r2SCAN+rVV10 predicts that YPd3B (space group Pm-3m) has a volume per atom of 16 A^3/atom.

GGA-PBE gives AlGa2ZnPd4 (space group P4/mmm) a volume per atom of 15 A^3/atom.

r²SCAN predicts that Ru2SrSi2 (space group I4/mmm) has a volume per atom of 18 A^3/atom.

r²SCAN gives Ga3Ir2 (space group P-3m1) a volume per atom of 16 A^3/atom.

GGA-PBEsol predicts that Mg2Hf2Pd (space group I4/mmm) has a volume per atom of 20 A^3/atom.

r²SCAN predicts that ScCoRa3O6 (space group I4mm) has a volume per atom of 17 A^3/atom.

r²SCAN gives BaGaGeH (space group P3m1) a volume per atom of 21 A^3/atom.

r2SCAN+rVV10 gives α-lanthanum sesquisulfide a volume per atom of 25 A^3/atom. Experimentally, it has a volume of 25.78 Å³/atom (diffraction).

r²SCAN predicts that MgCaS2 (space group R-3m) has a volume per atom of 20 A^3/atom.

r²SCAN predicts that Al4TaHf (space group P6_3mc) has a volume per atom of 16 A^3/atom.

r2SCAN+D4 gives AgOF (space group P2_1/c) a volume per atom of 13 A^3/atom.

r2SCAN+rVV10 predicts that CsPdPtGe2 (space group I4mm) has a volume per atom of 26 A^3/atom.

r²SCAN gives half-Heusler ErNiSb (space group F-43m) a volume per atom of 20 A^3/atom. In experiments on ErNiSb (F-43m), the volume is 20.55 Å³/atom (diffraction).

r2SCAN+rVV10 gives CsSn2O2F5 (space group Cmmm) a volume per atom of 18 A^3/atom.

r²SCAN predicts that SnGa2Pd2Mg (space group R3m) has a volume per atom of 19 A^3/atom.

GGA-PBE predicts that CsRb3Zn2O4 (space group Cm) has a volume per atom of 21 A^3/atom.

r2SCAN+rVV10 predicts that AuPtZr (space group Cmcm) has a volume per atom of 18 A^3/atom.

r2SCAN+rVV10 predicts that Ru4Ni2Cs3As6 (space group Immm) has a volume per atom of 23 A^3/atom.

r²SCAN gives Sc2CO (space group I4_1/amd) a volume per atom of 12 A^3/atom.

r2SCAN+U predicts that VCrO5 (space group P4/n) has a volume per atom of 13 A^3/atom.

r2SCAN+rVV10 predicts that PbLi2Cl6 (space group P-31m) has a volume per atom of 23 A^3/atom.

r²SCAN predicts that HfInS2 (space group R-3m) has a volume per atom of 24 A^3/atom.

GGA-PBE predicts that Lu3CaO2N2 (space group R-3m) has a volume per atom of 13 A^3/atom.

r²SCAN gives CoGeAs (space group Pmn21) a volume per atom of 15 A^3/atom.

r²SCAN gives α-potassium fluorotantalate a volume per atom of 16 A^3/atom. In the lab, it shows a volume of 15.84 Å³/atom (diffraction).

r2SCAN+rVV10 predicts that K3Cu3Se2S (space group Cmcm) has a volume per atom of 23 A^3/atom.

r²SCAN predicts that NiK2P (space group Cmcm) has a volume per atom of 25 A^3/atom.

GGA-PBEsol predicts that Pt2ScSi2 (space group C2/m) has a volume per atom of 16 A^3/atom.

r²SCAN predicts that PaSbO4 (space group C2/c) has a volume per atom of 16 A^3/atom.

r²SCAN predicts that Cu3KS2 (space group C2/m) has a volume per atom of 18 A^3/atom. In experiments on it, the volume is 18.23 Å³/atom (diffraction).

GGA-PBE predicts that platinum monoboride (space group P-3m1) has a volume per atom of 13 A^3/atom. Measurements on PtB (P63/mmc) find a volume of 9.91 Å³/atom (diffraction).

r²SCAN gives Ca2SbI (space group R-3m) a volume per atom of 35 A^3/atom.